| Formula | Symmetry | Case | experiment | Method | Remark | Result |
|---|---|---|---|---|---|---|
| α-Sr2VO4 | I4/mmm, tetragonal | - | - | PBEsol+DMFT | - | maximum long-time d-shell magnetic moment in the paramagnetic phase 0.696 μB; largest instantaneous d-electron local moment 1.576 μB |
| alpha-VIr | - | - | - | BEEF-vdW | - | DOS within ~0.4 eV of EF 0.804 states/eV per atom |
| Hg5SeTe4 | Cm | (010) surface, 4.6 Å film | - | r2SCAN | - | calculated Eg 1.50 eV |
| TiNi2(10-10) slab | P63/mmc, hexagonal | 4.1 Å thick | - | HSE06 | - | DOS within ~0.2 eV of EF 0.854 states/eV per atom |
| WMo4Ge10 | Fmmm, orthorhombic | silicon dopant on a germanium site (Si(Ge)) (next to 5 Ge, 2 Mo and 3 W), 1-in-30 replacement | - | PBEsol | - | DOS within ~0.4 eV of EF 0.257 states/eV per atom |
| ScHfP2(11-20) slab | R-3m, rhombohedral | 12.9 Å thick | - | HSE12s | doubtful: it includes the strain energy of another functional's geometry | surface formation energy 1.74 J/m2 |
| AsS2 | C2, monoclinic | 2D sheet, layer count 1 | - | rVV10 | - | EA 3.80 eV |
| BiSb2GaSe6 | Cm | sheet, 1 layer | - | r2SCAN+rVV10 | doubtful: it includes the strain energy of another functional's geometry | formation enthalpy -0.29 eV atom⁻¹ |
| FeGe | Pm-3m | - | FeGe (P213): volume 12.89 Å³/atom (diffraction) | PBEsol | - | cell volume per atom 11.7 Å³ per atom |
| Ba2ZnO3 | C2/c, monoclinic | phosphorus dopant on an oxygen site (P(O)) (site 3 of 4), 1-in-12 replacement | - | AM05 | doubtful: it includes the strain energy of another functional's geometry | substitution energy E_sub 5.45 eV |
| uranium trisilicide (USi3) | Pm-3m, cubic | strontium dopant on a uranium site (Sr(U)), 1-in-8 replacement | - | r2SCAN+SOC | doubtful: it includes the strain energy of another functional's geometry | substitution energy E_sub 2.87 eV |
| Co13Ni3 | Amm2, orthorhombic | neutral cobalt vacancy (V(Co)) (site 6 of 7), nickel-rich, 32 atoms/cell | - | PBEsol | - | formation enthalpy 2.02 eV |
| YPd2Sb | P63/mmc, hexagonal | - | - | SevenNet-0 (machine-learned potential) | - | K0 113 GPa |
| NaAgAlBS4 | C2 | - | - | DSH | - | median optical excitation energy 8.109 eV |
| Hf3TaMn4 | P4/mmm, tetragonal | bismuth dopant on a tantalum site (Bi(Ta)), 1-in-4 replacement | - | r2SCAN | doubtful: two programs disagree under PBEsol | DOS within ~0.4 eV of EF 0.805 states/eV per atom; total spin magnetic moment of the cell 10.47 μB |
| In5PAs3Sb | C2, monoclinic | silicon dopant on an arsenic site (Si(As)) (site 2 of 3), 1-in-9 replacement | - | HSE06 | - | substitution energy E_sub 1.95 eV |